* Ti2SnPtS8 (space group P3m1), ε_biax = -1.6% in the (0001) plane: rev-vdW-DF2 strain energy per atom 5.614 meV per atom, average in-plane stress (tensile positive) -2.825 GPa
* CaLaSe2 (space group P4/mmm), under biaxial strain of +1.5% in the (001) plane, other dimensions fixed: DFT-HSE06 computed VBM–CBM gap 0.0 eV
* W2Co (space group Cmcm): BLYP mean density of states in a window of roughly ±0.2 eV centred on EF 0.664 states/eV per atom
* HfWMn4 (space group P-3m1): DFT-r2SCAN mean density of states in a window of roughly ±0.4 eV centred on EF 1.278 states/eV per atom, Hill shear modulus 76.83 GPa, VRH Young's modulus 210.3 GPa, elastic constant C11 372.8 GPa, elastic constant C12 236.1 GPa, elastic constant C13 192.0 GPa
* BaCuZnAl (space group R3m): GAM mean density of states in a window of roughly ±0.2 eV centred on EF 0.547 states/eV per atom, ⟨vF⟩ 4.894 10⁵ m/s
* Cu4CdHgCl8 (space group Amm2): DFT-HSE06 mass per unit volume 4.065 g/cc, mean nearest-neighbor separation 2.377 Å, cell parameter a 7.752 Å, lattice parameter b 7.753 Å, lattice constant c 11.57 Å, average Cl-site bond length (3 nearest neighbors) 2.409 Å
* Tl3SbF6 (space group R3): DFT-PBEsol computed VBM–CBM gap 3.1 eV
* Rn (space group Im-3m): r2SCAN+D3(BJ) atomic volume 68 Å3/atom
* MgCrF6 (space group R-3): DFT-HSE06 (remark: doubtful: it includes the strain energy of another functional's geometry) formation energy -3.0 eV per atom
* MgSnBr6 (space group P312): DFT-HSE06 computed Eg (direct) 1.703 eV, Hill shear modulus 14.60 GPa, VRH Young's modulus 37.33 GPa, elastic constant C11 46.44 GPa, elastic constant C12 18.32 GPa, elastic constant C13 17.23 GPa
* Zr4IrRh3As4 (space group P-43m): PET-OMAD-S+D3(BJ) (machine-learned potential) atomic volume 18 Å3/atom
* RuNi3Cu4 (space group Cmm2): DFT-PBEsol mean density of states in a window of roughly ±0.2 eV centred on EF 1.214 states/eV per atom, degree of spin polarisation around EF -28.29 %, highest spin magnetic moment among all atomic sites 0.324 μB
* RhRu4Ni3 (space group P2/m): DFT-r2SCAN computed VBM–CBM gap 0.0 eV
* Cu2HgSnS4 (space group C2): DFT-HSE06 computed VBM–CBM gap 0.7 eV; vs experiment: Cu2HgSnS4 (I-42m): band gap 0.9 eV (powder, diffuse reflectance)
* SiCl2F3I (space group Cmce), at 1 GPa: optB88-vdW computed Eg (direct) 2.393 eV
* W3MoSi2 (space group Fmm2), -1% uniaxial strain parallel to [100]: BEEF-vdW atomic volume 15 Å3/atom
* PuO (space group R-3m), +0.8% uniaxial strain parallel to [1-100]: MACE-MPA-0 (machine-learned potential) atomic volume 15 Å3/atom
* YbZn (space group Pm-3m), lattice parameters set to YbPt values: TPSS mean density of states in a window of roughly ±0.2 eV centred on EF 0.425 states/eV per atom, ⟨vF⟩ 7.307 10⁵ m/s
* Sc2Ti3N4 (space group P-3m1), ε_biax = +2% in the (0001) plane: optPBE-vdW mean density of states in a window of roughly ±0.2 eV centred on EF 0.491 states/eV per atom, strain energy per atom 11.96 meV per atom, average in-plane stress (tensile positive) 8.474 GPa
* MnCdGe2As4 (space group I-4): DFT-r2SCAN magnetization M 0.6 μB/atom
* In2TiS3 (space group P21/m), on the lattice of In2TiSe3: rev-vdW-DF2 (remark: doubtful: the gap is so narrow that the bands may be crossed or inverted) computed Eg (direct) 0.131 eV
* Fe4Co6MnPd5 (space group P-1): DFT-PBEsol mean density of states in a window of roughly ±0.4 eV centred on EF 1.079 states/eV per atom, degree of spin polarisation around EF -51.63 %, highest spin magnetic moment among all atomic sites 3.338 μB
* Ir4CuPt3 (space group Fmm2): PET-OMat-S (machine-learned potential) bulk elastic modulus 272 GPa
* YSeH (space group P-6m2): evGW0@PBEsol strong optical absorption onset E_onset at 10 μm⁻¹ 4.104 eV, reflectance at 589 nm 22.10 %, n at 589 nm 2.774, k (589 nm) 0.000, n at 193 nm 2.828, k (193 nm) 2.387
* Co3Ag4Cu (space group P2/m), under biaxial strain of +1.5% in the (001) plane, other dimensions fixed: EAM (force field) strain energy per atom 6.450 meV per atom, average in-plane stress (tensile positive) 4.582 GPa
* wolframite indium orthotantalate: DFT-r2SCAN directional harmonic mean hole mass ⟨1/mh*⟩⁻¹ 2.002 m_e
* LiYbAu2P2 (space group P-3m1): DFT-PBEsol lowest optical-branch frequency at the BZ center (negative for an imaginary mode) 46.69 cm⁻¹
* V3Mn4Si (space group Pmmm): DFT-PBEsol magnetization M 0.1 μB/atom
* hexagonal Ni2In (space group P6_3/mmc): WC atomic volume 13 Å3/atom; vs experiment: volume 13.56 Å³/atom (diffraction)
* Ca2TaIr4Si3 (space group P-4m2): DFT-r2SCAN mean density of states in a window of roughly ±0.2 eV centred on EF 0.551 states/eV per atom, Hill shear modulus 64.18 GPa, VRH Young's modulus 170.0 GPa, elastic constant C11 221.8 GPa, elastic constant C12 143.8 GPa, elastic constant C13 117.6 GPa
* HfTi5Sn4 (space group P4/m), ε_biax = +1.5% in the (001) plane: DFT-r2SCAN atomic volume 20 Å3/atom
* UFeGa (space group P-62m), +2.4% uniaxial strain parallel to [0001]: DFT-PBEsol atomic volume 16 Å3/atom